Computed values

Calculations on TiO<sub>2</sub> (titanium(IV) oxide) (Pnma) with GFN1-xTB (tight binding) (remark: doubtful: it relaxed to a cell whose proportions differ from the given one's by over 8%) yield a calculated band gap of 2.1 eV. Measurements on TiO2 (phase not stated) find a band gap of 3.05 eV (at T above 800 K). With DFT-PBEsol, we obtain for MgCdIn<sub>4</sub>O<sub>8</sub> (F-43m) (-1% uniaxial strain along [110]) a calculated band gap of 1.4 eV. With PBE+D3(BJ), we obtain for Ru<sub>2</sub>Cl<sub>5</sub>Br (Amm2) (+3% biaxial strain in the (001) plane) a calculated band gap of 0.0 eV. With SevenNet-0 (machine-learned potential), we obtain for Ni<sub>3</sub>Fe (R-3m) (at 6 GPa) a volume of 10 Å³/atom. As measured, Ni3Fe (Pm-3m) at ambient pressure has a volume of 11.14 Å³/atom (diffraction).